First-principles data

| crystal | space group | system | experiment | method | remark | result |
|---|---|---|---|---|---|---|
| L10 AgAu(110) | - | 4.1 Å thick layer | - | DFT (PBE) | - | surface formation energy 0.9 J m-2 |
| rock-salt NbC | Fm-3m | (001) surface, 17.9 Å film | NbC (Fm-3m): mean surface energy = 2.35 J/m² | DFT (r2SCAN) | doubtful: it includes the strain energy of another functional's geometry | surface formation energy 1.4 J m-2 |
| NbW3S8 | Cm | sheet, 1 layer | - | PBE+D3(BJ) | - | ΔH_f -0.9 eV/atom |
| gallium bismuthide (GaBi) | P4/nmm, #129 | (001) facet, 14.1 Å thick layer | - | DFT (PBEsol) | doubtful | density of electronic states g(E) within roughly 0.2 eV on either side of the Fermi level 0.296 states/eV per atom |
| GeZrO4(100) | Cmmm, #65 | 6.6 Å thick layer | - | DFT (PBE) | - | surface formation energy 0.5 J m-2 |
| Li3Na3Cl4I2(110) | P2/m, #10 | 10.4 Å thick layer | - | DFT (PBEsol) | - | ionization energy 5.8 eV |
| Zr3SrBa2O9 | P-3m1, #164 | - | - | DFT (PBE) | doubtful | direction-averaged hole mass m_h (harmonic mean) 1.248 m0 |
| Al2GaInO6 | R3, #146 | neutral interstitial Ga (Ga_i), simulation box of 40 atoms | - | DFT (PBE) | - | maximum host-atom displacement 1.443 Å |
| In2SeS | P-6m2 | neutral Se interstitial, under +0.8% of biaxial strain in the (0001) plane, 32-atom cell, from the pure elements | - | PBE+D3(BJ) | - | E_f 1.6 eV |
| Cd2AsCl | R3m | (11-20) surface, 8.8 Å film | - | PBE+D3(BJ) | - | ionization energy 5.1 eV |
| Zr4S4TeSe3 | - | 2D slab | - | hybrid DFT (HSE06) | - | conduction band minimum below the vacuum level 5.0 eV |
| 6R-lead iodide | R-3m, #166 | 2D slab, 1 layer thick | - | PBE+D3(BJ) | - | nearest-neighbor distance averaged over all atoms 3.245 Å; thickness excluding van der Waals radii 3.812 Å; lattice constant a 4.549 Å |
| wurtzite ZnS | P63mc | P substituting for S, 1 in 18 | - | DFT (PBE) | - | lattice constant a 3.839 Å; cell length c 6.332 Å; average of the 4 shortest interatomic distances from the doping site 2.324 Å; relative change in volume per atom 0.112 % |
| SnGeSe2 | P21/m | sheet, 2 layers | - | DFT (LDA) | - | computed band-gap energy 0.6 eV |
| MoW2Nb2 | C2/m, #12 | - | - | DFT (PBE) | - | density of electronic states g(E) within roughly 0.2 eV on either side of the Fermi level 0.511 states/eV per atom |
| indium(III) bromide (InBr3) | C2/m, #12 | 2D slab, 1 layer thick | - | HSE06@PBE | doubtful: the k-points may have missed a band edge, or a crossing of bands | computed band-gap energy 4.2 eV |
| MnLi2N2 | P-3m1, #164 | neutral missing N atom (VN), simulation box of 45 atoms | - | PBE0 | doubtful | computed largest gap near E_F 0.735 eV; computed E_LUMO − E_HOMO 0.000 eV |
| full-Heusler Pd2LiGe | - | - | - | WC | doubtful: it includes the strain energy of another functional's geometry | ΔH_f -0.6 eV/atom |
| tetragonal molybdenum disilicide(110) | - | 4.6 Å thick layer | - | DFT (LDA) | - | density of electronic states g(E) within roughly 0.2 eV on either side of the Fermi level 0.741 states/eV per atom |
| w-boron nitride | - | neutral missing B atom (VB), simulation box of 48 atoms | undoped BN (phase not stated): band gap = 6.4 eV (300 K, indirect) | r2SCAN+rVV10 | - | computed largest gap near E_F 4.531 eV; computed E_LUMO − E_HOMO 1.103 eV |
| NiPtGeSi(010) | P2_1/m, #11 | 3.6 Å thick layer | - | DFT (PBE) | - | density of electronic states g(E) within roughly 0.2 eV on either side of the Fermi level 0.362 states/eV per atom |
| In3Al3As2PBi3 | Cm, #8 | - | - | PBE+D3 | doubtful: it includes the strain energy of another functional's geometry | energy relative to the composition-weighted average of InAlAsBi and InAlPBi in their R3m forms -0.384 meV per atom |
| tetragonal WO3 | P4/ncc | (100) surface, 13.2 Å film | - | DFT (LDA) | - | ionization energy 8.7 eV |
| ordered Ge0.25Si0.75 | P3m1, #156 | neutral missing Ge atom (VGe) (site 1 of 3), Si-rich limit, 48-atom supercell | - | AM05 | doubtful: it includes the strain energy of another functional's geometry | E_f 3.3 eV |
| chalcopyrite silver indium selenide(110) | - | 10.9 Å thick layer | bulk AgInSe2 (chalcopyrite, I-42d): band gap = 1.23 eV (100 K, optical absorption) | hybrid DFT (HSE06) | - | computed smallest direct gap 1.766 eV |
| MoWTa(010) | Cmmm, #65 | 13.5 Å thick layer | - | DFT (PBE) | - | surface formation energy 3.0 J m-2 |
| ordered Sn0.5Ge0.4Si0.1 | Cm, #8 | In substituting for Sn (InSn) (site 3 of 5), substituted fraction x = 1/15 | - | DFT (PBEsol) | - | lattice constant a 7.409 Å; cell length b 4.279 Å; cell length c 17.97 Å; average of the 4 shortest interatomic distances from the doping site 2.748 Å; relative change in volume per atom -0.440 % |
| BaGeF6 | R-3m | (11-20) surface, 11.2 Å film | - | vdW-DF-cx | - | ionization energy 9.1 eV |
| ZnCd3Mg2Te6 | P2, #3 | - | - | DFT (PBE) | - | lattice constant a 6.542 Å; cell length b 6.519 Å; cell length c 10.24 Å |
| Zr2HfN2 | P2/m, #10 | - | - | DFT (PBE) | - | atomic volume 14 Å^3/atom |
| IrRu2 | - | slab cut parallel to the (0001) plane, approx. thickness: 13 Å, orientation: {111} (parent cubic basis), substitution: Ag for outermost Ru | - | DFT (PBEsol) | - | WF 5.0 eV |
| Zr2HfS6(11-20) | P-3m1, #164 | 4.7 Å thick layer | - | hybrid DFT (HSE06) | - | ionization energy 5.7 eV |